DFT results

At the DFT-LDA level, ZrW2VSi4 (space group Pmm2) (at 4 GPa) shows a D(E) averaged from about 0.2 eV below to about 0.2 eV above EF of 0.522 states/eV per atom.
According to LDA+SOC, VW₂ (space group Fmmm) (+0.8% biaxial strain in the (001) plane) has a D(E) averaged from about 0.2 eV below to about 0.2 eV above EF of 0.525 states/eV per atom and an average electron speed at the Fermi level of 6.315 10⁵ m/s.
At the WC level, Co2FeSi (space group Fm-3m) shows an average electron speed at the Fermi level of 2.643 10⁵ m/s and a largest local magnetic moment (spin contribution) of 2.737 Bohr magnetons. As measured, Co2FeSi (Fm-3m) has an ordered moment of 2.6 μB (L2_1 full Heusler, for Fe, 300 K, XMCD at L2).
According to DFT (PBEsol), wurtzite GaSb (space group P6₃mc) (remark: doubtful) has a C33 of 100.2 GPa and an aggregate compressional wave velocity VP of 3.866 km/s. Measurements on GaSb (F-43m) find a longitudinal speed of sound of 4.3 km/s.
At the SevenNet-l3i5 (machine-learned potential) level, Cu₂GaAlO₄ (space group P3̄m1) (+1.2% biaxial strain in the (0001) plane) shows an energy difference ΔE with respect to the unstrained lattice of 2.600 meV per atom and a mean in-plane stress σ∥ (positive = tensile) of 3.162 GPa.
At the DFT (PBE) level, TiWAlC (space group P3̄m1) shows an average volume per atom of 13.5 Å³/atom.
According to PW91, TiWCN (space group R3m) (on the lattice of TiNbCN) has a calculated electronic band gap of 0.00 eV.
At the LAK level, mullite-type Bi₂Al₄O₉ (-2% biaxial strain in the (001) plane) shows a calculated Eg^dir of 3.208 eV.
According to r2SCAN+rVV10, CuGaS2 (space group P4/mmm) has a lowest Γ-point phonon frequency excluding acoustic modes (imaginary reported as negative) of 47.35 1/cm.
According to hybrid DFT (HSE06), a 2D sheet of BiSbSe₃ (+1% biaxial strain in its plane) has a calculated electronic band gap of 1.09 eV.
According to hybrid DFT (HSE06), rhombohedral Sb₂Se₃ (remark: doubtful: the step to a band edge, which was taken from another method's bands, may not hold here) has a calculated electronic band gap of 0.00 eV. Experimentally, Sb2Se3 (orthorhombic, (Sb2Se3)n ribbons along c, Pnma) has a band gap of 1.29 eV (single crystal, 300 K, optical absorption).
At the GW (G0W0@LDA) level, InP shows a calculated electronic band gap of 1.24 eV. As measured, it has a band gap of 1.29 eV (zincblende, 300 K).
According to DFT-LDA, Ta2O5 (space group Cmmm) has an orientationally averaged effective hole mass (harmonic average) of 2.103 m_0.
At the DFT (PBEsol) level, AgCo₂Sn (space group F4̄3m) shows an E_form of 0.33 eV/atom.
According to DFT (PBE), In3Ga3As5Sb (space group Cm) (+0.75% uniaxial strain along [010]) has an energy difference ΔE with respect to the unstrained lattice of 0.313 meV per atom and a stress along the uniaxial loading direction (positive for tension) of 0.568 GPa.
At the rev-vdW-DF2 level, VSn2S5Se (space group P3m1) (-0.8% uniaxial strain along [1-100]) shows a D(E) averaged from about 0.2 eV below to about 0.2 eV above EF of 0.236 states/eV per atom, a degree of spin polarisation around EF of 90.67 %, a largest local magnetic moment (spin contribution) of 1.163 Bohr magnetons, an energy difference ΔE with respect to the unstrained lattice of 0.475 meV per atom and a stress along the uniaxial loading direction (positive for tension) of -0.860 GPa.
According to PBE+D3(BJ), CaSn₂ZnO₄ (space group I4mm) (+2% biaxial strain in the (001) plane, other dimensions held) has a mean in-plane stress σ∥ (positive = tensile) of 2.640 GPa.
According to DFT (PBEsol), FeNiSi2 (space group P21) (-4.5% biaxial strain in the (001) plane, other dimensions held) has a calculated electronic band gap of 0.00 eV.
According to DFT (PBE), Co₈Ge₅Si₃ (space group R3) (at 3 GPa) has an average volume per atom of 11.7 Å³/atom.
At the DFT (PBEsol) level, Sc₅B₂N₇ (space group C2/m) shows an average of the 6 shortest interatomic distances from the B site of 2.116 angstrom.
According to DFT (PBEsol), Nb₂TaRe (space group P2/m) has a ρ_calc of 13.84 g/cc, a mean nearest-neighbor separation of 2.736 angstrom, a cell parameter a of 2.814 angstrom, a unit-cell parameter b of 4.538 angstrom, a lattice constant c of 5.288 angstrom and an angle between the a and c axes of the conventional cell of 100.8 °.
At the DFT (PBE) level, MoMn₂Ni (space group R3̄m) shows an average volume per atom of 12.1 Å³/atom.
According to DFT (PBEsol), Hg₂P₃Cl (space group C2/c) (-0.8% uniaxial strain along [100]) has an average volume per atom of 21.6 Å³/atom.
According to DFT (r2SCAN), beta-Fe₂PO₅ (space group I4₁/amd) (-0.5% uniaxial strain along [110]) has a largest local magnetic moment (spin contribution) of 3.899 Bohr magnetons, an energy difference ΔE with respect to the unstrained lattice of 0.200 meV per atom and a stress along the uniaxial loading direction (positive for tension) of -1.034 GPa. In experiments on unstrained Fe2PO5 (Pnma), the ordered moment is 4.22 μB (for Fe, the larger of two iron sites, at 12.1 K).